Calculated properties

| compound | space group | case | experiment | theory | remark | computed band gap [eV] |
|---|---|---|---|---|---|---|
| Mo2GaC(11-20) surface | #160 | t_film = 4.5 Å | bulk Mo2GaC (P63/mmc): band gap 0 eV (a metal, no gap) | hybrid DFT (HSE06) | - | 0.0 |
| La2TaN3O(100) surface | #71 | t_film = 4.0 Å | - | r2SCAN+rVV10 | - | 1.7 |
| AgCdInS3(010) surface | #8 | t_film = 6.1 Å | - | DFT (r2SCAN) | - | 1.6 |
| beta-LaS2(100) surface | - | t_film = 8.0 Å | - | HISS | doubtful: the cells may differ in a second way, such as a distortion that only some of them made, so their differences needn't come from the stated change | 3.0 |
| Y3Ru2Ni(101) surface | #123 | t_film = 9.6 Å | - | hybrid DFT (HSE06) | - | 0.0 |
| SrPdGa2(11-20) surface | #166 | t_film = 10.8 Å | - | DFT (LDA) | - | 0.0 |
| K2Hg2AsSb(11-20) surface | #156 | t_film = 4.7 Å | - | hybrid DFT (HSE06) | - | 1.5 |
| WCoGe(10-10) surface | #189 | t_film = 15.6 Å | - | hybrid DFT (HSE06) | - | 0.0 |